First-principles data

MoReO6 (P4/mnc, tetragonal) by MACE-MPA-0 (machine-learned potential) (remark: doubtful: the cells may differ in a second way, such as a distortion that only some of them made, so their differences needn't come from the stated change) -> volume 14 Å³/atom
Mg3Cd2O5 (Immm), +3% biaxial strain in the (001) plane by MACE-MPA-0+D3(BJ) (machine-learned potential) -> energy relative to the unstrained cell 15.36 meV/atom, mean in-plane stress, positive in tension 7.264 GPa
gallium(II) sulfide, two-dimensional (2D) nanosheet by DFT (PBEsol) -> ionization energy 6.3 eV
V (Im-3m) by EAM (force field) -> volume 14 Å³/atom; vs observed: volume 13.82 Å³/atom (diffraction)
Fe2Pt (P-3m1, trigonal) by EAM (force field) (remark: doubtful: it relaxed to a cell whose proportions differ from the given one's by over 8%) -> volume 12 Å³/atom
SrPbZr2O6 (Pmm2) by DFT-LDA (remark: doubtful) -> hole mass (harmonic mean over directions) 1.826 m_e
Sn2Mg2S3Se (Pm, monoclinic) by DFT (PBEsol) -> computed smallest direct gap 0.577 eV
IrCo3Si4 (R3), +4.5% shear strain between [0001] and [1-100] by DFT (r2SCAN) -> energy relative to the unstrained cell 7.723 meV/atom, shear stress 4.929 GPa
MoWS4 (P-6m2, hexagonal), +2% equibiaxial strain in (0001), other strain components zero by PET-OMat-S+D3(BJ) (machine-learned potential) -> energy relative to the unstrained cell 11.67 meV/atom, mean in-plane stress, positive in tension 5.153 GPa
cubic SrTiO3 (Pm-3m) by DFT-LDA -> volume 12 Å³/atom; vs observed: volume 11.85 Å³/atom (diffraction)
Al5P4As (I-4, tetragonal), +2.4% [001] uniaxial strain, lateral dimensions fixed by DFT (PBEsol) -> energy relative to the unstrained cell 4.522 meV/atom, uniaxial stress, positive in tension 2.922 GPa
W3MoS2Se6, two-dimensional (2D) nanosheet, under an in-plane biaxial strain of +3% by PET-OMat-S (machine-learned potential) -> energy relative to the unstrained cell 23.61 meV/atom, mean in-plane stress, positive in tension 3.856 N/m
α-germanium nitride, +3% biaxial strain parallel to (0001) by DFT (PBE) -> computed band gap 1.6 eV
HgGeSe2 (Pmn2_1, orthorhombic), -2.4% biaxial strain parallel to (001) by DFT (PBEsol) (remark: doubtful) -> energy relative to the unstrained cell 4.600 meV/atom
half-Heusler NiTiSi, +0.8% strain applied along the [111] axis by DFT (PBE) -> energy relative to the unstrained cell 0.677 meV/atom, uniaxial stress, positive in tension 1.982 GPa
WMoSe2Te2 (P3m1) by r2SCAN+D3(BJ) -> density 8.378 g/cm³, mean distance to the nearest neighbour 2.599 Å, lattice constant a 3.416 Å, lattice constant c 13.59 Å, mean distance from the Mo site to its 6 nearest neighbours 2.624 Å